{"formula": "Ca₂Mg₄Zn", "case": "thin (0001)-oriented layer, approximately 15 Å thick, indexed in the unit cell of the ordered structure", "xc": "DFT (r2SCAN)", "work function [eV]": 3.80}
{"formula": "(110)-oriented α-FeSi₂ surface", "case": "7.6 Å thick film", "xc": "optB86b-vdW", "work function [eV]": 5.02, "expt.": "FeSi2 (Cmce): work function = 4.7 eV (film, ultraviolet photoelectron spectroscopy)"}
{"formula": "(101̄0)-oriented Au₂In₆Sn surface", "sg": "P3̄m1", "case": "16.1 Å thick film", "xc": "BEEF-vdW", "work function [eV]": 4.24}
{"formula": "Ti5In4Al", "sg": "P4/mmm", "case": "(110) surface, 8.3 Å film", "xc": "r2SCAN+rVV10", "work function [eV]": 4.21}